DFT results

We ran r2SCAN on Ca2Y6SbSe7 (R-3m) and found that its volume is 25.1 Å³ per atom.

When HfTi3N5 (#63) is calculated with PBEsol, the volume is 10.0 Å³ per atom.

When PaBO4 (#141) is calculated with r2SCAN, the volume is 10.9 Å³ per atom.

When cubic Na3Bi is calculated with r²SCAN+rVV10, the volume is 26.8 Å³ per atom.

When In3S4 (Fd-3m) is calculated with r²SCAN+rVV10, the volume is 23.8 Å³ per atom. Experimentally, In3S4 (Fd-3m) has a volume of 22.02 Å³/atom (diffraction).

When YWB4 (#65) is calculated with r²SCAN+rVV10, the volume is 10.6 Å³ per atom.

When CsMgI3 (#194) is calculated with r²SCAN+rVV10, the volume is 40.1 Å³ per atom.

When YHfN2 (#227) is calculated with r2SCAN, the volume is 12.9 Å³ per atom.